Calculated properties

HSE run on ScSbSTe2 (#160), on the lattice of InSbSTe2 finished: calculated minimum direct energy gap = 1.429 eV
HSE run on CuGaCl4 (Cmmm), at 2 GPa finished: calculated minimum direct energy gap = 1.655 eV
GW (G0W0 from PBE) run on cubic SrTiO3, -1% uniaxial strain along [110] finished: calculated minimum direct energy gap = 3.632 eV; vs measured: unstrained SrTiO3 (cubic perovskite, Pm-3m): smallest direct gap 3.77 eV (single crystal, 300 K, spectroscopic ellipsometry)
GGA-PBE run on Sr2GaTaN4 (#99) finished: calculated minimum direct energy gap = 1.026 eV
GGA-PBEsol run on trigonal LiNbO3, +1.6% uniaxial strain along [0001], other dimensions held finished: calculated minimum direct energy gap = 3.469 eV; vs measured: unstrained LiNbO3 (R3c): smallest direct gap 3.8 eV (single crystal, optical absorption)
HSEsol run on BaZrS3 (P63/mmc) finished: calculated minimum direct energy gap = 0.634 eV; vs measured: BaZrS3 (Pnma): band gap 1.92 eV (single crystal, 295 K, band-to-band photoluminescence)
HSE06+D3(BJ) run on orthorhombic MgSiN2 (#33), +6.75% shear strain between [010] and [001] finished: calculated minimum direct energy gap = 6.013 eV; vs measured: MgSiN2 (Pna21): smallest direct gap 6.35 eV (film, optical transmittance)
PBE0@PBE run on BiAsN2F2 (#15) finished: calculated minimum direct energy gap = 3.929 eV
GGA-PBEsol run on BaSrNCl (#160) finished: calculated minimum direct energy gap = 1.465 eV
WC run on β-MoSi2 (P6222), +3.6% biaxial strain in the (0001) plane, other dimensions held (remark: doubtful: the gap is so narrow that the bands may be crossed or inverted) finished: calculated minimum direct energy gap = 0.357 eV
PBE0@PBE run on Sn2SSe3, sheet finished: calculated minimum direct energy gap = 2.192 eV
GW (G0W0 from PBEsol) run on AlGaN2 (#156) finished: calculated minimum direct energy gap = 4.051 eV
WC run on PdTe2, sheet finished: calculated minimum direct energy gap = 1.304 eV
PBEsol0 run on 36R-ZnS finished: calculated minimum direct energy gap = 3.874 eV; vs measured: ZnS (zinc blende, F-43m): band gap 3.68 eV (direct, bulk)
GGA-PBE run on Pb2ZrHfO6 (#99) finished: calculated minimum direct energy gap = 2.420 eV
DFT-LDA run on ZnSiN2 (#166) finished: calculated minimum direct energy gap = 2.838 eV
HSE run on SnSi2Ge3 (#119), +1.2% shear strain between [100] and [001] finished: calculated minimum direct energy gap = 0.772 eV
PBEsol0 run on Li2TaNbS6 (#146) finished: calculated minimum direct energy gap = 2.158 eV
HSE06@PBE run on Te3MoO12 (Im-3m) finished: calculated minimum direct energy gap = 2.016 eV
optB88-vdW run on CdZnH2F2 (#65), at 10 GPa finished: calculated minimum direct energy gap = 1.335 eV
revPBE+D3(BJ) run on AuTeI (#14), -1.5% biaxial strain in the (010) plane finished: calculated minimum direct energy gap = 0.765 eV; vs measured: unstrained AuTeI (P21/c): optical gap 0.9 eV (approximate value, spectral reflectance)
GGA-PBEsol run on Sr2BiTaO6 (#87), on the lattice of Sr2BiVO6 finished: calculated minimum direct energy gap = 2.429 eV
HSE06@PBE run on BaClBr (#129) finished: calculated minimum direct energy gap = 5.553 eV
GGA-PBE run on W3MoSe8 (#44), -2.25% biaxial strain in the (010) plane finished: calculated minimum direct energy gap = 1.046 eV